With DFT (r2SCAN), we obtain for InAu$_{6}$La$_{2}$ (space group No. 225) a heat of formation of -0.64 eV per atom.
With rVV10, we obtain for SnAuCuAg (space group No. 47) (remark: doubtful) an average v$_{F}$ of 10.69 10⁵ m/s.
Calculations on Ge$_{3}$S$_{4}$Te$_{2}$ (space group No. 164) with mBEEF yield a density of electronic states g(E) within roughly 0.2 eV on either side of the Fermi level of 0.499 states/eV per atom.
Calculations on vacancy-ordered double perovskite rubidium hexabromopalladate(IV) with PET-OMat-S+D3(BJ) (machine-learned potential) yield a K$_{0}$ of 17 GPa.
Calculations on Ta$_{4}$B$_{3}$P (space group No. 166) with DFT-PBEsol yield a lowest zone-center optical phonon frequency (negative if imaginary) of 95.00 cm^-1.
With DFT (r2SCAN), we obtain for TaRh2 (space group Cmmm) (-0.75% biaxial strain in the (100) plane) a unit-cell parameter a of 3.949 Å, a unit cell dimension b of 11.92 Å, a lattice constant c of 3.785 Å, a density of 14.42 g/cm^3, a mean NN distance of 2.683 Å and a shortest Rh nearest-neighbour distance of 2.640 Å.
Calculations on HgCaPH (space group No. 166) with MACE-MPA-0+D3(BJ) (machine-learned potential) (remark: without LO-TO splitting) yield an ω$_{max}$(Γ) of 1187 cm^-1.
Calculations on RhCrF$_{6}$ (space group No. 163) with DFT-PBEsol yield a direction-averaged hole mass m$_{h}$ (harmonic mean) of 4.230 m_e and a maximum spin magnetic moment on a single atom of 2.732 Bohr magnetons.
With DFT (r2SCAN), we obtain for NbTaBi$_{2}$O$_{8}$ (space group No. 13) a density of 7.210 g/cm^3, a mean NN distance of 1.937 Å, a unit-cell parameter a of 6.270 Å, a unit cell dimension b of 10.54 Å, a lattice constant c of 6.271 Å and a ∠(a, c) of the conventional cell of 114.3 °.
Calculations on ScSeCl (space group Pmmn) with HSE06+D3 yield an average volume per atom of 25.4 Å^3/atom.
Calculations on TaCsSb$_{2}$O$_{8}$ (space group No. 12) with DFT-PBEsol yield a median optical transition energy E$_{med}$ of 6.781 eV.
With MACE-MPA-0 (machine-learned potential), we obtain for Ga$_{2}$CuZr$_{6}$ (space group No. 189) an elastic tensor component C$_{44}$ of 50.69 GPa, a polycrystalline Poisson's ratio ν (Hill average) of 0.333, a v$_{L}$ (polycrystal) of 4.783 km s⁻¹, a transverse wave speed c$_{T}$ in a polycrystalline solid of 2.394 km s⁻¹ and a Debye temperature from elastic wave velocities of 295.2 K.
With SevenNet-0 (machine-learned potential), we obtain for Hf2GeSiO8 (space group I-4) (+0.5% biaxial strain in the (001) plane) an average volume per atom of 10.2 Å^3/atom.
With DFT (r2SCAN), we obtain for AgNiF$_{4}$ (space group No. 65) (remark: doubtful: the cells may be in different spin or electronic states, so their differences needn't come from the stated change) an average volume per atom of 12.7 Å^3/atom.
Calculations on TlTeS (space group No. 14) with DFT (r2SCAN) yield a heat of formation of -0.11 eV per atom.
Calculations on PbSi$_{3}$ (space group No. 115) with DFT (LDA) (remark: doubtful: it includes the strain energy of another functional's geometry) yield a heat of formation of 0.29 eV per atom.
With rVV10, we obtain for C$_{6}$H$_{8}$N$_{2}$O$_{2}$Te (space group No. 14) a density of 2.256 g/cm^3, a mean NN distance of 1.220 Å, a unit-cell parameter a of 7.906 Å, a unit cell dimension b of 12.88 Å, a lattice constant c of 7.984 Å and a ∠(a, c) of the conventional cell of 104.0 °.
With HISS+SOC, we obtain for CuCo$_{3}$TiTa (space group No. 160) (+2.4% uniaxial strain along [0001], other dimensions held) a density of electronic states g(E) within roughly 0.2 eV on either side of the Fermi level of 0.570 states/eV per atom, a strain energy of 8.282 meV/atom and a longitudinal stress in uniaxial tension (+) or compression (−) of 8.548 GPa.
With PBEsol+DMFT, we obtain for CrRuSb$_{2}$ (space group No. 26) a long-time d-shell moment in the paramagnet (maximum over sites) of 3.020 Bohr magnetons and a largest instantaneous d-electron local moment of 3.355 Bohr magnetons.
With r2SCAN+D3(BJ), we obtain for C$_{8}$H$_{12}$S$_{4}$ (space group No. 2) (at 1.5 GPa) an average volume per atom of 9.9 Å^3/atom.
With r2SCAN+D3(BJ), we obtain for CH$_{3}$N$_{3}$O$_{2}$Se (space group No. 2) (at 2 GPa) a unit-cell parameter a of 5.562 Å, a unit cell dimension b of 5.853 Å, a lattice constant c of 7.306 Å, a density of 2.638 g/cm^3, a mean NN distance of 1.265 Å and a shortest N nearest-neighbour distance of 1.127 Å.
With CHGNet 0.3.0 (machine-learned potential), we obtain for alpha-tungsten monoboride (space group No. 141) (+4.5% uniaxial strain along [100]) an average volume per atom of 10.6 Å^3/atom. As measured, unstrained WB (I41/amd) has a volume of 10.27 Å³/atom (diffraction).
Calculations on In$_{2}$S$_{2}$Se (space group No. 166) with rev-vdW-DF2 yield an elastic tensor component C$_{33}$ of 36.95 GPa, an elastic tensor component C$_{44}$ of 15.57 GPa and a polycrystalline Poisson's ratio ν (Hill average) of 0.253.
Calculations on Zr5Tl (space group Cmmm) (+0.8% biaxial strain in the (010) plane) with DFT-PBEsol yield a density of electronic states g(E) within roughly 0.2 eV on either side of the Fermi level of 1.152 states/eV per atom, a strain energy of 0.948 meV/atom and an average in-plane stress (tensile positive) of 0.871 GPa.
With r2SCAN+D3(BJ), we obtain for carbon dioxide-III an effective mass of electrons of 0.71 m_e.
Calculations on NbPt2SSe5 (space group P3m1) with DFT (LDA) (remark: doubtful: it includes the strain energy of another functional's geometry) yield a heat of formation of -0.55 eV per atom.
Calculations on CsNaTlBi (space group R3m) with DFT-PBEsol yield an effective mass of electrons of 0.32 m_e.
With vdW-DF3-opt2, we obtain for AgBaSb (space group No. 187) an average volume per atom of 31.2 Å^3/atom. Experimentally, AgBaSb (P63/mmc) has a volume of 30.99 Å³/atom (diffraction).
With DFT (r2SCAN), we obtain for Pt$_{2}$NiCo$_{4}$Ru (space group No. 166) a heat of formation of 0.04 eV per atom.
Calculations on Ga$_{4}$Fe$_{5}$Mn (space group No. 123) with DFT-PBEsol (remark: without LO-TO splitting) yield an ω$_{max}$(Γ) of 292 cm^-1.
Calculations on In$_{3}$Te$_{2}$S$_{2}$ (space group No. 12) with DFT (r2SCAN) yield a density of 5.871 g/cm^3, a mean NN distance of 2.745 Å, a unit-cell parameter a of 13.26 Å, a unit cell dimension b of 4.023 Å, a lattice constant c of 7.101 Å and a ∠(a, c) of the conventional cell of 97.35 °.
With hybrid DFT (HSE06), we obtain for Au$_{4}$Zr (space group No. 87) (+1% biaxial strain in the (001) plane) a density of electronic states g(E) within roughly 0.2 eV on either side of the Fermi level of 0.241 states/eV per atom, a strain energy of 0.624 meV/atom and an average in-plane stress (tensile positive) of 0.644 GPa.